Simulation summary

[r2SCAN] Sc5Ag4Si6 (Immm): V/N = 17.6 Å^3/atom
[r2SCAN] ordered Sr₀.₅Ca₀.₅O (P4/mmm, #123): net magnetic moment μ = 0.00 μB/atom
[linear response in r²SCAN] TiSc₄N₅ (I4/m, #87): electron-phonon coupling constant = 0.34
[Boltzmann equation in r²SCAN] zinc-blende BeS (F-43m, #216): r2SCAN BTE coherent share of κ_lat at 300 K = 0.50 %, κ_L,max/κ_L,min at 300 K (r2SCAN, BTE) = 1.00, smallest eigenvalue of the κ_L tensor at 300 K (r2SCAN-BTE) = 149.96 W/(m·K), mean ratio of phonon line width to phonon frequency at 300 K (DFT-BTE, r2SCAN) = 0.31 %, average lattice thermal conductivity at 300 K (r2SCAN) = 150.0 W/(m·K)
[r2SCAN] LaInO (P4/nmm), (113) surface: work function Φ = 2.51 eV
[HSE06] wurtzite MgTe (P63mc): ΔE_f = -1.04 eV atom⁻¹; vs lab value: formation enthalpy -208 kJ/mol (powder, tabulated experimental enthalpy)
[Boltzmann equation in r²SCAN+U] VTi₂O₄ (Fdd2, #43): coherence fraction κ_C/κ_L at 300 K (r2SCAN+U, BTE) = 4.48 %, average frequency-normalised phonon broadening at 300 K from r2SCAN+U Boltzmann transport calculations = 1.33 %
[HSE06+D3] CaUO2(SeO3)2 (P-1): V/N = 14.9 Å^3/atom
[r2SCAN] Ti3WMo2B4 (Amm2): ρ(300 K) for 8 nm × 8 nm wire from r2SCAN = 22.4 uOhm cm
[r²SCAN+rVV10] Pd₂Lu₇Te₂ (Imm2, #44): modulus of rigidity = 35 GPa, Young's modulus E = 90 GPa
[r²SCAN+U] Fe₄O₃F₅ (Cmcm, #63): V/N = 11.3 Å^3/atom
[r2SCAN] Zr₄InTe₈ (P-3m1, #164): V/N = 36.4 Å^3/atom